{"compound": "Cu1 Ni1 Sn4", "space_group": "R-3m", "method": "r2SCAN+rVV10", "volume [Å³ per atom]": 20.7}
{"compound": "rutile titanium dioxide", "method": "SCAN+rVV10", "volume [Å³ per atom]": 10.4, "experiment": "volume 10.39 Å³/atom (300 K, diffraction)"}
{"compound": "beta-brass (ZnCu)", "method": "DFT-r2SCAN", "volume [Å³ per atom]": 12.4, "experiment": "volume 12.77 Å³/atom (diffraction)"}
{"compound": "As1 Ba2 O6 Ta1", "space_group": "Fm-3m", "method": "SevenNet-0+D3(BJ) (machine-learned potential)", "formation energy [eV per atom]": -2.55}
{"compound": "Cd5 S1 Se2 Te3 Zn1", "space_group": "Cm", "method": "DFT (LDA)", "remark": "doubtful: the gap is so narrow that the bands may be inverted", "mean electron effective mass [electron masses]": 0.04}
{"compound": "Al5As4Sb", "space_group": "I-4m2", "method": "DFT-PBEsol", "calculated band gap [eV]": 1.05}
{"compound": "Cr1 Ti4", "space_group": "I4/m", "method": "SevenNet-l3i5 (machine-learned potential)", "shear modulus (Hill average) [GPa]": 7.30, "Young's modulus (Hill average) [GPa]": 21.42, "elastic constant C11 [GPa]": 131.2, "elastic constant C12 [GPa]": 101.2, "elastic constant C13 [GPa]": 90.87, "elastic constant C33 [GPa]": 147.0}
{"compound": "In1 La2 O6 Sc1", "space_group": "R-3", "method": "CAM-B3LYP", "lowest optical phonon at the zone centre (negative if imaginary) [cm⁻¹]": -73.79}